Calculated properties

trigonal manganese(II) bromide (MnBr2) [P-3m1], double counting: following, kelvin: 600 / PBEsol+DMFT at 600 K / magnetic-ion contribution to the states at the poorer edge of the DMFT gap (0 if there is no gap or a wide band sets it) 39 %
orthorhombic TlMn2F5 [Cmmm] / r2SCAN+U / magnetic moment per atom 0.00 Bohr magnetons per atom
tetragonal GdCo4B4 [P42/n] / r2SCAN / formation energy from the elements -0.42 eV per atom
trigonal Cr2IrN [P-3m1] / r2SCAN / formation energy from the elements -0.41 eV per atom
BaNiS2 [P4/nmm] / PBE / volume 21.8 Å³ per atom [lab value: volume = 21.82 Å³/atom (diffraction)]
monoclinic Co3CrI8 [C2/m] / r2SCAN+U+rVV10 / magnetic moment per atom 0.00 Bohr magnetons per atom
orthorhombic V2Be3B [Cmcm] / r2SCAN / volume 8.9 Å³ per atom
monoclinic CuMg3O4 [C2/m] / r2SCAN / formation energy from the elements -2.37 eV per atom
Cu3Ga4AlO12 [Cm] / r2SCAN / maximum magnetic moment on an individual atom 1.04 μ_B / magnetic polarization J 0.00 T / energetic preference for ferromagnetism over the lowest-lying alternative ordering -12 meV per magnetic atom
tetragonal Na2Li5O2Cl3 [I4/mmm] / r2SCAN / volume 13.9 Å³ per atom
monoclinic LiMoF4 [P2/c] / r2SCAN+U / maximum magnetic moment on an individual atom 1.68 μ_B / magnetic polarization J 0.00 T
triclinic Cu2Mn3F10 [P-1] / r2SCAN+U / theoretical Eg 0.82 eV